Computed values

| crystal | symmetry | system | theory | remark | result | observed |
|---|---|---|---|---|---|---|
| LiLa2AgO2S2 | P-4m2 | - | HLE17 | - | hole eff. mass (directional harmonic avg.) 0.777 m₀ | - |
| Ba2RuCoO6 | Fm-3m, No. 225 | - | MACE-MPA-0 (machine-learned potential) | - | incompressibility 118 GPa | - |
| C6H9N3S2 | P21, No. 4 | - | HSE06+D3(BJ) | - | calculated lowest direct bandgap 2.911 eV; hole eff. mass (directional harmonic avg.) 3.123 m₀ | - |
| AgAlGeO4 | C2 | - | r²SCAN | - | average volume per atom 14 Å^3/atom | - |
| Nb2AlC | P63/mmc, No. 194 | on the lattice of Zr2AlC | HSE | - | electronic density of states near the Fermi level (within about 0.2 eV) 0.393 states/eV per atom; modulus of rigidity (Hill average) 78.66 GPa; Hill Young's modulus E_H 172.6 GPa; elastic stiffness constant C11 182.5 GPa; elastic stiffness constant C12 9.62 GPa; elastic stiffness constant C13 28.91 GPa | unstrained Nb2AlC (P63/mmc): shear modulus = 117 GPa, Young's modulus = 286 GPa (polycrystal, ultrasonic speeds of sound) |
| Zn6Hg2S6TeSe | Imm2 | +1.6% biaxial strain in the (001) plane | AM05 | - | calculated band gap 0.9 eV | - |
| Sr2Zn2GeSn | P-6m2, No. 187 | - | GGA-PBEsol | without LO-TO splitting | maximum zone-center phonon frequency (no LO-TO splitting) 218 cm⁻¹ | - |
| Zr2WNb2C5 | R-3m, No. 166 | - | GGA-PBEsol | - | average volume per atom 11 Å^3/atom | - |